According to DFT-PBE, PtNiGe<sub>2</sub> [Pmc2<sub>1</sub>] (+0.5% uniaxial strain along [100]) has a volume of 15.3 Å³/atom.

At the DFT-r2SCAN level, KGe2Br5 [I4/mcm] shows a volume of 30.9 Å³/atom.

According to DFT-PBE, LuSiGeNbO<sub>8</sub> [I-4m2] (at 2 GPa) has a volume of 11.5 Å³/atom.

At the PBE+U level, Ba4CoNbO8 [Cmmm] shows a volume of 16.2 Å³/atom.

At the DFT-PBEsol level, CuInS<sub>2</sub> [P6<sub>3</sub>/mmc] shows a volume of 22.5 Å³/atom. In the lab, CuInS2 (I-42d) shows a volume of 21.22 Å³/atom (diffraction).

According to DFT-r2SCAN, PbSrHf<sub>2</sub>O<sub>6</sub> [Fm-3m] has a volume of 13.9 Å³/atom.

At the PET-OMat-S (machine-learned potential) level, MnCoSn [P6<sub>3</sub>/mmc] shows a volume of 14.8 Å³/atom.

At the DFT-PBEsol level, Na<sub>2</sub>PdF<sub>6</sub> [Fm-3m] shows a volume of 13.4 Å³/atom.

At the DFT-PBEsol level, CaCu5-type SrPt<sub>5</sub> shows a volume of 18.3 Å³/atom. Measurements on it find a volume of 18.35 Å³/atom (diffraction).

At the rev-vdW-DF2 level, fcc Ir [Fm-3m] shows a volume of 14.3 Å³/atom. In the lab, Ir (Fm-3m) shows a volume of 14.15 Å³/atom (diffraction).

According to GFN1-xTB (tight binding), 3R-MoSSe [R3m] (+1% biaxial strain in the (0001) plane) (remark: doubtful: it relaxed to a cell whose proportions differ from the given one's by over 8%) has a volume of 19.1 Å³/atom.

At the r2SCAN+rVV10 level, PtSiCSn [R3m] (at 8 GPa) shows a volume of 14.5 Å³/atom.